PBEsol on HSE06 bands + SOC predicts that MoS₃SeW in P3m1 (+1.2% [0001] uniaxial strain) has a μn (directional avg., T = 300 K) of 222.5 cm2/V·s, a μn (∥ stress, 300 K) of 0.041 cm2/V·s, an average μe perpendicular to the stress direction at T = 300 K of 333.8 cm2/V·s, a μh (300 K, directional average) of 271.9 cm2/V·s, a 300 K mobility of holes in the loading direction of 170.5 cm2/V·s and an average μh normal to the stress axis at 300 K of 322.6 cm2/V·s. PBEsol on HSE06 bands + SOC gives LiYPtPb in F-43m a μn (directional avg., T = 300 K) of 188.6 cm2/V·s and a μh (300 K, directional average) of 211.6 cm2/V·s. PBEsol on HSE06 bands + SOC predicts that GaH₂N in R3m (remark: doubtful: the k-mesh, or the interpolation on it, may be too coarse) has a μn (directional avg., T = 300 K) of 135.0 cm2/V·s and a basal-plane electron mobility at 300 K of 139.8 cm2/V·s. PBEsol on HSE06 bands + SOC gives wurtzite SiGe in P63mc (+2.4% biaxial strain in the (0001) plane) (remark: doubtful) a μn (directional avg., T = 300 K) of 5633 cm2/V·s, a directionally averaged electron mobility in the plane of the applied strain at T = 300 K of 8113 cm2/V·s, a μh (300 K, directional average) of 2513 cm2/V·s, a ⟨μh⟩ in the strained plane (300 K) of 3044 cm2/V·s and an out-of-plane hole mobility at 300 K (normal to the strain plane) of 1451 cm2/V·s. PBEsol on HSE06 bands + SOC gives zinc-blende InP in F-43m a μn (directional avg., T = 300 K) of 3931 cm2/V·s and a μh (300 K, directional average) of 164.8 cm2/V·s. In experiments on it, the electron mobility is 4600 cm²/(V s) (295 K) and the hole mobility is 200 cm²/(V s) (300 K, handbook's upper value for pure samples). PBEsol on HSE06 bands + SOC predicts that Al₂PSb in R3m (under an applied pressure of 1 GPa) has a μn (directional avg., T = 300 K) of 356.2 cm2/V·s, a basal-plane electron mobility at 300 K of 377.1 cm2/V·s and a μe,∥c (300 K) of 314.4 cm2/V·s. PBEsol on HSE06 bands + SOC predicts that GeSi₂ in I4₁/amd has a μn (directional avg., T = 300 K) of 1193 cm2/V·s, a basal-plane electron mobility at 300 K of 1610 cm2/V·s, a μe,∥c (300 K) of 359.1 cm2/V·s, a directionally averaged electron mobility in the plane of the applied strain at T = 300 K of 1610 cm2/V·s, a μe,⊥(300 K) along the strain-plane normal of 359.1 cm2/V·s and a μh (300 K, directional average) of 1263 cm2/V·s. PBEsol on HSE06 bands + SOC predicts that CsNbS₂ in P-6m2 has a μn (directional avg., T = 300 K) of 25.70 cm2/V·s, a basal-plane electron mobility at 300 K of 37.22 cm2/V·s, a μe,∥c (300 K) of 2.665 cm2/V·s, a μh (300 K, directional average) of 212.9 cm2/V·s, a hole mobility within the (001) plane at 300 K of 256.0 cm2/V·s and a μh (∥ c, 300 K) of 126.7 cm2/V·s. PBEsol on HSE06 bands + SOC predicts that O₄SiZn₂ in I-42m (+1% [001] uniaxial strain) has a μn (directional avg., T = 300 K) of 91.16 cm2/V·s, a μn (∥ stress, 300 K) of 93.46 cm2/V·s and an average μe perpendicular to the stress direction at T = 300 K of 90.01 cm2/V·s. PBEsol on HSE06 bands + SOC gives NbRhSn in F-43m (-0.75% [111] uniaxial strain) a μn (directional avg., T = 300 K) of 709.0 cm2/V·s, a μn (∥ stress, 300 K) of 691.9 cm2/V·s and an average μe perpendicular to the stress direction at T = 300 K of 717.5 cm2/V·s. PBEsol on HSE06 bands + SOC gives AlBN₂ in P3m1 ([11-20]–[1-100] shear strain: +6.75%) a μn (directional avg., T = 300 K) of 84.26 cm2/V·s. PBEsol on HSE06 bands + SOC predicts that 3C-AlN has a μn (directional avg., T = 300 K) of 626.4 cm2/V·s, a μn (∥ stress, 300 K) of 626.4 cm2/V·s, an average μe perpendicular to the stress direction at T = 300 K of 626.4 cm2/V·s, a μh (300 K, directional average) of 27.24 cm2/V·s, a 300 K mobility of holes in the loading direction of 27.24 cm2/V·s and an average μh normal to the stress axis at 300 K of 27.24 cm2/V·s. In the lab, AlN (P63mc) shows an electron mobility of 426 cm²/(V s). In the lab, AlN (wurtzite, P63mc) shows a hole mobility of 14 cm²/(V s) (300 K, intrinsic).